InO2V (C2/m), (001) surface / r2SCAN meta-GGA / workfunction 3.5 eV
IrNd3Si2 (Pnma), (101) surface / r2SCAN meta-GGA / surface energy per unit area 0.8 J/m^2
Zr2MoN2 (P4/nmm) / r2SCAN meta-GGA / net spin moment 0.0 μ_B/atom
Sc2Si2O7 (P21/m) / r2SCAN+rVV10 / theoretical density 3.51 g/cc / energy above the lowest-energy combination of other phases 60 meV/atom / cohesive energy Ec 6.88 eV per atom; vs experimental value: Sc2Si2O7 (thortveitite, C2/m): density 3.3 g/cm³
Al5Sb3Te3 (Pmm2), neutral Te vacancy / r2SCAN+rVV10 / vacancy-induced Δμ_tot 0.00 μ_B
HfO28Sn4Ti3Y8 (P2/m) / r2SCANh / volume per atom 12 A^3/atom
Al4Tb (Imma), (112) surface / r2SCAN meta-GGA / surface energy per unit area 1.2 J/m^2
scheelite-type sodium metaperiodate / HSE06 hybrid DFT / volume per atom 14 A^3/atom; vs experimental value: volume 14.18 Å³/atom (diffraction)
pyrophanite (manganese metatitanate) / r2SCAN+U / theoretical density 4.59 g/cc / energy above the lowest-energy combination of other phases -32 meV/atom; vs experimental value: density 4.54 g/cm³ (298 K)
PdSe2 (Pa-3) / r2SCAN meta-GGA / net spin moment 0.0 μ_B/atom
Cr5W3 (Amm2), (100) surface, spin-unpolarized / DFT (PBEsol) / surface energy per unit area 3.8 J/m^2
Mn2VGe (Fm-3m), (110) surface / r2SCAN meta-GGA / H adsorption energy (r2SCAN) -0.928 eV
Co2FeSn3 (Pmma) / r2SCAN meta-GGA / net spin moment 0.0 μ_B/atom
Mg14HgFeSi8O32 (P-1) / r2SCAN+U (remark: the magnetic order is undecided) / net spin moment 0.1 μ_B/atom
Al3LaO12Sr3Ta (Amm2), neutral missing O atom (VO), O-rich regime / r2SCAN meta-GGA / defect formation energy -0.2 eV
Er2NpO6 (P42/mnm), U: 5, valence: 3 / r2SCAN+U, with Er³⁺ and U = 5 eV (remark: with that U on Er alone) / top of the occupied 4f states (r2SCAN+U) -2.8 eV / r2SCAN+U energy of the lowest unoccupied 4f state 5.6 eV
Ir2Si (Pnma) / DFT-LDA / net spin moment 0.0 μ_B/atom
MgTiN2 (R-3m) / HSE06 (on a learned potential's structures, which DFT didn't relax again where its forces were small, with any size correction from that potential's own relaxations, and in HSE06's lattice) (remark: here with no correction for the supercell's size) / lowest barrier to long-range interstitial Cu migration with the HSE06 hybrid functional 0.912 eV
Cd5Ga2Se8 (I-4m2) / r2SCAN+rVV10 / theoretical density 5.48 g/cc / energy above the lowest-energy combination of other phases 24 meV/atom / cohesive energy Ec 2.98 eV per atom
Li2AcCu9 (P4/mbm), (221) surface / r2SCAN meta-GGA / H adsorption energy (r2SCAN) -0.52 eV / S adsorption energy (r2SCAN) -2.48 eV / r²SCAN adsorption energy difference ΔE_H* − ΔE_S* 1.96 eV
NiSc2Si (P21/m) / r2SCAN meta-GGA / surface energy γ of the lowest-energy face in its most stable termination 1.13 J/m^2 / Φ (lowest-energy face, lowest-energy termination) 3.26 eV
Fe3Ni2 (I4/mmm) / r2SCAN meta-GGA / heat of formation -0.1 eV per atom
Nb5Se4 (I4/m), (310) surface / r2SCAN meta-GGA / workfunction 3.9 eV
Hg3Mg8S12Zn (P1) / r2SCANh / volume per atom 23 A^3/atom
Cd2Se3Zn (Imm2) / r2SCAN+rVV10 / heat of formation -0.8 eV per atom
La23HfAl72 (P-6m2) / r2SCAN meta-GGA / net spin moment 0.0 μ_B/atom
Bi24RuS48Sb7 (P1) / r2SCAN+rVV10 (remark: the magnetic order is undecided) / maximum local magnetic moment 0.55 μ_B / μ_0M_s 0.01 T / E(lowest non-FM order) − E(FM) 0.0 meV per magnetic atom
Zn16Ga8PO16N7 (Pm) / B3LYP / net spin moment 0.0 μ_B/atom
AuBi3Se2 (Cmmm) / r2SCAN+rVV10 / shear modulus 21 GPa / Young's modulus 55 GPa
Nb7W (I4/mmm) / r2SCAN meta-GGA / shear modulus 29 GPa / Young's modulus 83 GPa
sodium scandium pyrophosphate (NaScP2O7) (P21/c) / r2SCAN+rVV10 / theoretical density 2.89 g/cc / energy above the lowest-energy combination of other phases -7 meV/atom / cohesive energy Ec 5.82 eV per atom
CsGdZnTe3 (Cmcm) / r2SCAN meta-GGA / calculated minimum direct energy gap 1.86 eV; vs experimental value: optical gap 2.13 eV (at an unstated temperature, by optical absorption, on a single crystal)